How well do first-principles methods describe PrB2O4Cl (P-1)?

Volume: lab: 13.12 Å³/atom (diffraction) | calculated: r²SCAN 13.24 Å³/atom; HSE06 13.34 Å³/atom; r2SCAN+rVV10 13.07 Å³/atom